formula & space group & system & theory & result & measured \\
\hline
YNi4Ge & Cmmm & - & r²SCAN & D$_{calc}$ 7.993 g/cm3; mean NN distance 2.476 angstrom; a 5.004 angstrom; b-axis lattice constant 8.292 angstrom; length of lattice vector c 3.969 angstrom; Ge-site bond length averaged over the 8 nearest neighbours 2.417 angstrom & - \\
ordered AlAs$_{0.6}$Sb$_{0.4}$ & I-4m2 & - & revPBE0 & calculated electronic band gap 2.34 eV & - \\
HfAg$_2$In & P2/m & - & GGA-PBEsol & B$_0$ 96 GPa & - \\
ordered Cd$_{0.25}$Zn$_{0.75}$S & Amm2 & - & WC & calculated electronic band gap 1.50 eV & Cd0.25Zn0.75S (alloy, P63mc): band gap 3.2 eV (film, optical absorption) \\
Ag$_2$HgGeTe$_4$ & I-42m & under biaxial strain of +0.5% in the (100) plane & GGA-PBEsol & E(ε) − E(0) 0.208 meV/atom; average in-plane normal stress (+ tensile, − compressive) 0.210 GPa & - \\
K$_3$ScNb$_2$O$_8$ & P-3m1 & constrained to the K$_3$LuNb$_2$O$_8$ lattice & GGA-PBEsol & mean clamped-ion dielectric constant 3.388; n$_{avg}$ (long-wavelength limit, mean over directions) 1.841; linear birefringence (e-ray index minus o-ray index) -0.001 & - \\
KLiCdSe2 & I-4m2 & on the lattice of KLiMgSe2 & r²SCAN & mean NN distance 2.827 angstrom; Cd-site bond length averaged over the 4 nearest neighbours 2.646 angstrom & - \\
TaSi & Pnma & - & TPSS & enthalpy of formation -0.45 eV atom⁻¹ & - \\
K2NaN9 & C2/m & - & AM05 & hole effective mass m$_h$* harmonically averaged over directions 2.490 m0; ΔE$_{mix}$ vs. R-3m KN$_3$ and R-3m NaN$_3$ 5.320 meV/atom & - \\
Sc$_6$BCSn$_2$ & Fm-3m & - & rMS-RPBEl & density of states within about 0.4 eV of the Fermi energy 0.359 states/eV per atom; ΔE$_{mix}$ vs. Pm-3m Sc$_3$BSn and Pm-3m Sc$_3$CSn -7.770 meV/atom & - \\
ordered Zr$_{0.5}$Ti$_{0.5}$NiGe$_2$ & P4mm & external pressure of 10 GPa & r2SCAN+rVV10 & density of states within about 0.2 eV of the Fermi energy 0.628 states/eV per atom & - \\
rock-salt InSe & Fm-3m & +1.5% biaxial strain in the (001) plane & HSE06 & calculated electronic band gap 0.00 eV & unstrained InSe (γ, R3m): band gap 1.26 eV (single crystal, 300 K, direct) \\